First-principles data

LDA (VWN) run on ScCoPdIn [F-43m] finished: magnetization M = 0.13 μB/atom
PBEsol run on IrNaRb₂O₆ [Fm3̄m] (remark: doubtful: two programs disagree under PBEsol) finished: median optical transition energy = 1.805 eV
PBEsol run on Nb₃CO₂ [Amm2] finished: electronic density of states near the Fermi level (within about 0.4 eV) = 0.420 states/eV per atom, highest Gamma-point phonon wavenumber of the calculated cell = 710.7 cm^-1
r2SCAN run on CoPdP [P4/nmm] finished: atomic volume = 12.4 Å3/atom
RS-DDH run on Cu₂TeI₆ [R3̄] finished: computed E_g = 2.10 eV
r²SCAN+D3(BJ)-ATM run on In₂Si₂S₃O₃ [P1] (remark: doubtful: it includes the strain energy of another functional's geometry) finished: enthalpy of formation = -1.41 eV per atom
PBEsol run on ScLa2Ga3 [P4/mmm] finished: enthalpy of formation = -0.59 eV per atom
HSE06 run on AlK₃P₂ [Ibam] finished: computed minimum direct band gap = 1.601 eV
LAK run on Au₃MgB [Pm3̄m] finished: electronic density of states near the Fermi level (within about 0.2 eV) = 0.286 states/eV per atom
mBEEF run on HgCa₄O₅ [I4/m] finished: atomic volume = 14.4 Å3/atom
PET-OMAD-S+D3(BJ) (machine-learned potential) run on ZrBaAsPO₈ [Cm], -0.8% biaxial strain in the (001) plane finished: E_strained − E_unstrained = 0.700 meV atom⁻¹, direction-averaged in-plane stress σ_ip (positive for tension) = -0.958 GPa
HISS run on ordered Zr₀.₅Ti₀.₅NiGe₂ [P4mm], at 10 GPa finished: electronic density of states near the Fermi level (within about 0.2 eV) = 0.341 states/eV per atom
EAM (force field) run on PdPt [P6̄m2] finished: atomic volume = 14.9 Å3/atom
MACE-MPA-0 (machine-learned potential) run on ordered Sc₀.₄In₀.₆N [Imm2] finished: lowest q = 0 optical phonon frequency ν_opt (minus sign if imaginary) = 75.09 cm^-1
HSE06 run on ordered Hf₀.₂₅Zr₀.₅Ti₀.₂₅N [Pmm2] finished: electronic density of states near the Fermi level (within about 0.2 eV) = 0.208 states/eV per atom
PET-OMat-S (machine-learned potential) run on SnBaNaK [F4̄3m] finished: atomic volume = 36.8 Å3/atom
HSE06 run on ZnNiNa₂O₄ [P2/m], -1.2% uniaxial strain along [100] finished: atomic volume = 10.0 Å3/atom
PBEsol run on Pd₂SrSi₂ [I4/mmm] finished: electronic density of states near the Fermi level (within about 0.2 eV) = 0.571 states/eV per atom, direction-averaged Drude plasma frequency = 5.264 eV, in-plane Drude plasma frequency = 5.220 eV, intraband plasma frequency ω_p (E ∥ c) = 5.351 eV, product of resistivity and electron mean free path, averaged over directions = 11.03 10⁻¹⁶ Ω m², (ρλ)_ab = 10.45 10⁻¹⁶ Ω m²
LAK run on Pt₂Nb₃V₃ [R32], on the lattice of Ta3Nb3Pt2 finished: electronic density of states near the Fermi level (within about 0.2 eV) = 0.821 states/eV per atom, spin polarisation of the electronic states near the Fermi level = 31.11 %, largest local spin magnetic moment μ_spin = 1.377 μ_B
PET-OMat-S (machine-learned potential) run on Ga₂Te₃ [I4₁md] finished: enthalpy of formation = -0.32 eV per atom [experiment: Ga2Te3 (α, F-43m): formation enthalpy -239 kJ/mol, or -0.495 eV/atom]
rVV10 run on InGaS2Se [Cmc21] finished: electron effective mass m* = 0.13 m0
r²SCAN+D3(BJ)-ATM run on HfS₂ [P6₃mc] finished: computed minimum direct band gap = 2.243 eV
r²SCAN+rVV10 run on wolframite-type MoMgO₄ [P2/c], -1.2% biaxial strain in the (001) plane finished: atomic volume = 10.6 Å3/atom [experiment: unstrained MoMgO4 (C2/m): volume 13.23 Å³/atom (293 K, diffraction)]
PBEsol run on ordered Al₂Zr₀.₅Ti₀.₅O₅ [Amm2] finished: bulk elastic modulus = 181 GPa